DFT results

DFT-PBEsol gives Ta6VFe [Cmmm, orthorhombic] a density of states within about 0.4 eV of the Fermi level of 0.992 states/eV per atom, a spin polarisation near the Fermi level of 0.36 %, a largest spin moment on one atom of 0.282 μB and an energy relative to the I4/mmm order of -7.327 meV/atom.
DFT-r2SCAN gives In3Al2N2As3 [R3m, rhombohedral] (-1.2% biaxial strain in the (0001) plane) a density of states within about 0.2 eV of the Fermi level of 0.070 states/eV per atom, an energy relative to the unstrained cell of 3.296 meV/atom and a mean in-plane stress, positive in tension of -2.071 GPa.
r2SCAN+D3(BJ) predicts that SiCl3 [R-3, rhombohedral] (-2.4% biaxial strain in the (0001) plane) has a volume of 27 Å³ per atom.
optB88-vdW+SOC gives Ti2Co [I4/mmm, tetragonal] a magnetic moment of 0.1 μB per atom.
DFT-PBEsol predicts that Co4Pt5 [I4/mmm] has a lattice constant a of 8.040 Å, a lattice constant c of 3.673 Å, a density of 16.94 g/cm³ and a mean distance to the nearest neighbour of 2.585 Å.
MS0 predicts that CsRbCdNiF6 [F-43m, cubic] (no spin) (remark: doubtful: it includes the strain energy of another functional's geometry) has an energy relative to the ferromagnetic start of 2114 meV per Ni atom.
DFT-PBEsol gives Mg2Cd3SSe4 [Imm2, orthorhombic] a formation energy of -0.8 eV per atom.
SOGGA gives Bi2AsSe2 [C2/m, monoclinic] (on the lattice of Sb2AsSe2) a density of states within about 0.2 eV of the Fermi level of 0.090 states/eV per atom.
DFT-PBEsol predicts that Sc5IrGa2 [I4/mmm, tetragonal] has a volume of 19 Å³ per atom.
MACE-MPA-0 (machine-learned potential) gives SnGeSe2 [Pmn21, orthorhombic] (remark: doubtful: it includes the strain energy of another functional's geometry) an energy relative to the P21/c order of 3.835 meV/atom.
DFT-PBEsol predicts that Zr2CuAsP [P3m1, trigonal] has a density of states within about 0.2 eV of the Fermi level of 0.520 states/eV per atom.
HSE12 gives trizinc dinitride [R-3c, rhombohedral] a computed band gap of 1.3 eV. When Zn3N2 (Ia-3) is measured, the optical gap is 1.25 eV (film, optical transmission).
DFT-PBEsol predicts that MnFe6 [C2/m, monoclinic] (+3% uniaxial strain along [010]) (remark: not the ground state; doubtful) has a longest distance from Fe to its first shell of neighbours of 2.484 Å and a mean transverse strain of -0.142 %.
PBEsol+DMFT predicts that CoPt2Cu3 [Pmmm] (+1.5% biaxial strain in the (001) plane, other dimensions held) has a largest lasting moment of a d shell in the paramagnet of 1.491 μB, a largest instantaneous moment of a d shell of 1.855 μB and a mass enhancement of the quasiparticles of 2.669.
PET-MAD-S 1.6 (machine-learned potential) predicts that La6As2SbBi3 [C2/m, monoclinic] has a formation energy of -1.5 eV per atom.
optPBE-vdW gives Nb4W2CoNi [R-3m] (+1% biaxial strain in the (0001) plane) a computed band gap of 0.0 eV.